Crystal & Symmetry & Case & Method & Remark & Calculated energy gap [eV] & experiment \\
\hline
InScO3 & R3c & - & HSEsol & - & 4.34 & - \\
ordered Hg0.5Zn0.5S & P3m1 & - & PBE0 & - & 2.19 & - \\
SnCdCu2O4 & P-3m1 & - & DFT-LDA & - & 0.00 & - \\
Al6PAs2Sb3 & P3m1 & +0.75% biaxial strain in the (0001) plane & PBE0 & - & 1.75 & - \\
NaInO & P4/mmm & +1.5% biaxial strain in the (110) plane & DFT (PBE) & - & 0.00 & - \\
chalcopyrite ZnGeAs2 & I-42d & -3% uniaxial strain along [001], other dimensions held & PBE+D3(BJ) & - & 0.28 & unstrained ZnGeAs2 (chalcopyrite, I-42d): band gap 1.15 eV (at Γ) \\
gamma-GaSe & R3m & -1.2% biaxial strain in the (0001) plane & HSE06@PBE & - & 1.96 & unstrained GaSe (R3m): band gap 2.01 eV (295 K, photoluminescence peak) \\
SnTiPb2O6 & Pmm2 & - & HSE06 hybrid DFT & - & 3.08 & - \\
ordered PbS0.5Se0.5 & R-3m & - & PBE0 & - & 1.35 & PbS0.5Se0.5 (alloy, Fm-3m): band gap 0.33 eV (300 K) \\
FeB-type titanium monosilicide & Pnma & -1.5% uniaxial strain along [001] & DFT (PBE) & - & 0.00 & unstrained TiSi (Pnma): band gap 0 eV (metallic, no gap) \\
titania (TiO2) & P42/nmc & - & r2SCAN meta-GGA & - & 3.02 & TiO2 (phase not stated): band gap 3.1 eV (approximate) \\
Sc2SeTe2 & - & sheet & HSEsol & - & 0.70 & - \\
SnZrHfS6 & P3m1 & - & optB88-vdW & - & 0.78 & - \\
Ni3Co3Fe2 & Fmmm & - & DFT (PBE) & - & 0.00 & - \\
Mg4S3Te & P3m1 & - & PBEsol+D3 & - & 1.41 & - \\
cuprous chromite (CuCrO2) & C2/m & - & DFT (PBEsol) & - & 1.17 & CuCrO2 (R-3m): band gap 3.2 eV \\
antimony sulfide iodide (SbSI) & Pnma & +2.25% uniaxial strain along [001] & HSE06 hybrid DFT & doubtful: the step to a band edge, which was taken from another method's bands, may not hold here & 2.20 & unstrained SbSI (paraelectric, Pnma): optical gap 1.95 eV (300 K, optical absorption edge) \\
gallium(III) arsenide (GaAs) & - & - & GW (G0W0 from PBE) & - & 0.62 & band gap 1.4 eV (zincblende) \\
Ta2SrBaO6 & Amm2 & +2.4% uniaxial strain along [100] & DFT (PBEsol) & - & 0.00 & - \\
ordered Hf0.25Zr0.75S2 & Amm2 & - & HSE06@PBE & - & 1.93 & - \\
GeBi4Te7 & P-3m1 & at 4 GPa & B3LYP & doubtful: the step to a band edge, which was taken from another method's bands, may not hold here & 0.94 & GeBi4Te7 (P-3m1) at ambient pressure: band gap 0.21 eV (electrical resistivity) \\
cubic aluminum nitride & F-43m & - & PBEsol+D3(BJ) & - & 3.18 & band gap 5.4 eV (zincblende, 0 K) \\
BaCoSO & Cmcm & +2.25% uniaxial strain along [010] & DFT (PBEsol) & - & 0.00 & unstrained BaCoSO (Cmcm): band gap 1.3 eV (single crystal, 295 K, optical conductivity from reflectance) \\
GePSe3 & P21/c & - & DFT (PBEsol) & - & 1.33 & - \\